Computed values

SevenNet-0 (machine-learned potential) gives Cu<sub>4</sub>SiGeO<sub>8</sub> [I-4m2, tetragonal] a shear modulus (Hill average) of 35.69 GPa, a Young's modulus (Hill average) of 92.67 GPa, a highest zone-centre vibration of the computed cell of 835.2 cm⁻¹, an energy of mixing from Cu2SiO4 and Cu2GeO4 in the I41/amd structure of 2.638 meV/atom, a Poisson's ratio (Hill average) of 0.298 and a longitudinal speed of sound in a polycrystal of 4.948 km/s.
PET-MAD-S 1.6 (machine-learned potential) predicts that ScZr<sub>2</sub>CN<sub>2</sub> [P3m1, trigonal] has a shear modulus (Hill average) of 150.1 GPa, a Young's modulus (Hill average) of 360.6 GPa, an elastic constant C11 of 409.7 GPa, an elastic constant C12 of 102.3 GPa, an elastic constant C13 of 102.4 GPa and an elastic constant C33 of 378.4 GPa.
PET-OMat-S+D3(BJ) (machine-learned potential) gives BiSbSe<sub>3</sub> [R3m, rhombohedral] a shear modulus (Hill average) of 19.34 GPa, a Young's modulus (Hill average) of 49.84 GPa, an elastic constant C11 of 76.98 GPa, an elastic constant C12 of 24.88 GPa, an elastic constant C13 of 26.59 GPa and an elastic constant C33 of 49.66 GPa.
SevenNet-0 (machine-learned potential) gives Al<sub>6</sub>SbAs<sub>4</sub>P [Cm, monoclinic] a shear modulus (Hill average) of 29.83 GPa, a Young's modulus (Hill average) of 78.03 GPa, a highest zone-centre vibration of the computed cell of 369.1 cm⁻¹, a Poisson's ratio (Hill average) of 0.308, a Vickers hardness (empirical estimate) of 4.505 GPa and a longitudinal speed of sound in a polycrystal of 5.503 km/s.
rigid-ion Morse (force field) gives SnZnMgGeO6 [R3] a shear modulus (Hill average) of 73.79 GPa, a Young's modulus (Hill average) of 192.1 GPa, an elastic constant C11 of 329.7 GPa, an elastic constant C12 of 129.2 GPa, an elastic constant C13 of 78.94 GPa and an elastic constant C33 of 246.9 GPa.
MACE-MPA-0 (machine-learned potential) gives Mg<sub>5</sub>HgSTe<sub>3</sub>Se<sub>2</sub> [Cm, monoclinic] a shear modulus (Hill average) of 14.69 GPa, a Young's modulus (Hill average) of 39.15 GPa, a highest zone-centre vibration of the computed cell of 301.8 cm⁻¹ and an energy of mixing from Mg5HgSTe5 and Mg5HgSSe5 in the Cm structure of 10.40 meV/atom.
LDA+SOC predicts that WMoSe<sub>4</sub> [P-6m2, hexagonal] has a shear modulus (Hill average) of 41.54 GPa, a Young's modulus (Hill average) of 99.19 GPa, an elastic constant C11 of 202.8 GPa, an elastic constant C12 of 42.20 GPa, an elastic constant C13 of 12.87 GPa and an elastic constant C33 of 52.56 GPa.
MACE-MPA-0+D3(BJ) (machine-learned potential) gives CaAlGa<sub>3</sub>O<sub>7</sub> [P1, triclinic] a shear modulus (Hill average) of 37.03 GPa, a Young's modulus (Hill average) of 98.86 GPa, a highest zone-centre vibration of the computed cell of 831.7 cm⁻¹, an energy of mixing from CaGa4O7 and CaAl4O7 in the C2/c structure of 2.843 meV/atom, a Poisson's ratio (Hill average) of 0.335 and a longitudinal speed of sound in a polycrystal of 6.110 km/s.
PET-OMAD-S (machine-learned potential) gives TaNbCN [R-3m, rhombohedral] a shear modulus (Hill average) of 152.2 GPa, a Young's modulus (Hill average) of 389.3 GPa, an elastic constant C11 of 475.6 GPa, an elastic constant C12 of 185.0 GPa, an elastic constant C13 of 213.4 GPa and an elastic constant C33 of 466.4 GPa.
PET-OMat-S+D3(BJ) (machine-learned potential) gives perovskite RbMnF<sub>3</sub> (remark: not the ground state) a shear modulus (Hill average) of 30.30 GPa, a Young's modulus (Hill average) of 78.08 GPa, an elastic constant C11 of 109.8 GPa, an elastic constant C12 of 37.33 GPa, an elastic constant C44 of 26.88 GPa and a Poisson's ratio (Hill average) of 0.288. Experiment gives it a shear modulus of 34 GPa (cubic perovskite), a C11 of 117.4 GPa (300 K, continuous-wave ultrasonic transmission), a C12 of 42.1 GPa (single crystal, 298 K, adiabatic), a C44 of 30 GPa and a Poisson's ratio of 0.283 (perovskite (cubic), 295 K, Hill average from single-crystal constants, ultrasonic pulse).
PET-OMAD-S (machine-learned potential) gives Hf6TaC7 [C2/m] a shear modulus (Hill average) of 169.8 GPa and a Young's modulus (Hill average) of 412.7 GPa.
MACE-MPA-0 (machine-learned potential) predicts that InN has a shear modulus (Hill average) of 52.08 GPa, a Young's modulus (Hill average) of 135.4 GPa, an elastic constant C11 of 189.4 GPa, an elastic constant C12 of 87.86 GPa, an elastic constant C13 of 69.50 GPa and an elastic constant C33 of 183.2 GPa. As measured, it has a C12 of 104 GPa (298 K). As measured, InN (P63mc) has a C11 of 225 GPa (film, grazing-incidence inelastic x-ray scattering), a C13 of 108 GPa (film, grazing-incidence inelastic x-ray scattering) and a C33 of 265 GPa (film, grazing-incidence inelastic x-ray scattering).
MACE-MPA-0 (machine-learned potential) gives La<sub>2</sub>B<sub>4</sub>O<sub>8</sub>BrCl [P1, triclinic] a shear modulus (Hill average) of 30.84 GPa, a Young's modulus (Hill average) of 79.34 GPa, a highest zone-centre vibration of the computed cell of 1409 cm⁻¹, an energy of mixing from LaB2O4Cl and LaB2O4Br in the P-1 structure of 1.631 meV/atom, a Poisson's ratio (Hill average) of 0.286 and a longitudinal speed of sound in a polycrystal of 5.013 km/s.
PET-OMat-S (machine-learned potential) gives In<sub>5</sub>P<sub>3</sub>Sb<sub>2</sub> [R3m, rhombohedral] a shear modulus (Hill average) of 22.49 GPa, a Young's modulus (Hill average) of 57.87 GPa, an elastic constant C11 of 76.93 GPa, an elastic constant C12 of 28.68 GPa, an elastic constant C13 of 26.93 GPa and an elastic constant C33 of 88.30 GPa.
SevenNet-l3i5 (machine-learned potential) gives Ni<sub>2</sub>InBi [Pmn2<sub>1</sub>, orthorhombic] a shear modulus (Hill average) of 24.61 GPa, a Young's modulus (Hill average) of 68.15 GPa, a Poisson's ratio (Hill average) of 0.385, a longitudinal speed of sound in a polycrystal of 3.563 km/s, a transverse speed of sound in a polycrystal of 1.544 km/s and an elastic Debye temperature of 199.1 K.
r2SCAN meta-GGA predicts that InGaN<sub>2</sub> [P-4m2, tetragonal] has a shear modulus (Hill average) of 77.22 GPa, a Young's modulus (Hill average) of 200.3 GPa, an energy of mixing from InN and GaN in the F-43m structure of 51.95 meV/atom, a Poisson's ratio (Hill average) of 0.297, a longitudinal speed of sound in a polycrystal of 6.366 km/s and a transverse speed of sound in a polycrystal of 3.420 km/s.
SevenNet-0 (machine-learned potential) gives Pt [Fm-3m] a shear modulus (Hill average) of 47.03 GPa, a Young's modulus (Hill average) of 132.8 GPa, an elastic constant C11 of 279.9 GPa, an elastic constant C12 of 236.8 GPa, an elastic constant C44 of 78.77 GPa and a Poisson's ratio (Hill average) of 0.412. When Pt (Fm-3m) is measured, the shear modulus is 61 GPa (fcc), the Young's modulus is 170 GPa (fcc), the C11 is 346.7 GPa (cubic, single crystal), the C12 is 251 GPa (fcc), the C44 is 76.5 GPa (fcc) and the Poisson's ratio is 0.39 (298 K, annealed).
DFT-LDA gives CdHgSSe [P3m1, trigonal] (remark: doubtful) a shear modulus (Hill average) of 15.06 GPa, a Young's modulus (Hill average) of 41.86 GPa, an elastic constant C11 of 83.57 GPa, an elastic constant C12 of 56.34 GPa, an elastic constant C13 of 48.05 GPa and an elastic constant C33 of 97.59 GPa.
PET-MAD-S 1.6 (machine-learned potential) predicts that Ca<sub>3</sub>Ag<sub>3</sub>SbP<sub>2</sub> [P-62m, hexagonal] has a shear modulus (Hill average) of 35.85 GPa, a Young's modulus (Hill average) of 90.01 GPa, an elastic constant C11 of 108.1 GPa, an elastic constant C12 of 42.28 GPa, an elastic constant C13 of 35.78 GPa and an elastic constant C33 of 108.0 GPa.
PET-MAD-S 1.6 (machine-learned potential) predicts that Cd<sub>4</sub>ZnHg<sub>3</sub>Se<sub>8</sub> [Cm, monoclinic] has a shear modulus (Hill average) of 15.59 GPa, a Young's modulus (Hill average) of 42.25 GPa, a highest zone-centre vibration of the computed cell of 194.4 cm⁻¹ and an energy of mixing from CdHgSe2 and CdZnSe2 in the Pmn21 structure of 3.370 meV/atom.
SevenNet-0 (machine-learned potential) predicts that GaSc<sub>2</sub>AlO<sub>6</sub> [R3, rhombohedral] has a shear modulus (Hill average) of 79.75 GPa, a Young's modulus (Hill average) of 208.1 GPa, an elastic constant C11 of 321.4 GPa, an elastic constant C12 of 156.7 GPa, an elastic constant C13 of 106.7 GPa and an elastic constant C33 of 246.2 GPa.
Stillinger-Weber (force field) gives Hg<sub>3</sub>ZnSe<sub>2</sub>Te<sub>2</sub> [Cm, monoclinic] a shear modulus (Hill average) of 17.98 GPa, a Young's modulus (Hill average) of 48.21 GPa, a Poisson's ratio (Hill average) of 0.341, a longitudinal speed of sound in a polycrystal of 3.122 km/s, a transverse speed of sound in a polycrystal of 1.534 km/s and an elastic Debye temperature of 166.2 K.
PBEsol+D3 predicts that cubic AlN [F-43m, cubic] has a shear modulus (Hill average) of 118.3 GPa, a Young's modulus (Hill average) of 297.0 GPa, an elastic constant C11 of 286.7 GPa, an elastic constant C12 of 159.7 GPa, an elastic constant C44 of 179.3 GPa and a highest zone-centre vibration of the computed cell of 714.3 cm⁻¹. In the lab, AlN (P63mc) shows a shear modulus of 131 GPa (ceramic, average over several tests, plate impact tests) and a Young's modulus of 340 GPa (98% AlN ceramic).
MACE-MPA-0 (machine-learned potential) gives InAl<sub>3</sub>O<sub>6</sub> [R3, rhombohedral] a shear modulus (Hill average) of 109.0 GPa, a Young's modulus (Hill average) of 277.2 GPa, an elastic constant C11 of 382.7 GPa, an elastic constant C12 of 153.5 GPa, an elastic constant C13 of 105.3 GPa and an elastic constant C33 of 338.7 GPa.